Computed values

crystal; symmetry; case; functional; remark; top zone-centre optical mode [cm^-1]; experimental value
SbAsO₄; I4₁md; -; DFT (r2SCAN); without LO-TO splitting; 757; -
SnCo₂Mn; Fm3̄m; +1.12% shear strain between [110] and [001]; DFT-PBEsol; without LO-TO splitting; 255; -
AlGa₅P₄As₂; P3m1; -; hybrid DFT (HSE06); without LO-TO splitting; 479; -
HfSiO₄; P2₁/m; -; DFT-PBEsol; without LO-TO splitting; 1011; HfSiO4 (I41/amd): highest zone-centre phonon 1018 cm⁻¹ (Raman spectroscopy)
Na2PbHgCl6; R3; -0.75% uniaxial strain along [1-100]; DFT-PBEsol; without LO-TO splitting; 239; -
Co₄Zr₃Ge₄; Immm; -2.4% biaxial strain in the (001) plane, other dimensions held; DFT-PBEsol; without LO-TO splitting; 338; -
InCu; P6₃/mmc; +3% uniaxial strain along [1-100]; hybrid DFT (HSE06); "doubtful: the k-mesh, or the interpolation on it, may be too coarse; without LO-TO splitting"; 212; -
IrLiSe₂; R3̄m; +3% biaxial strain in the (11-20) plane, other dimensions held; DFT (r2SCAN); without LO-TO splitting; 204; -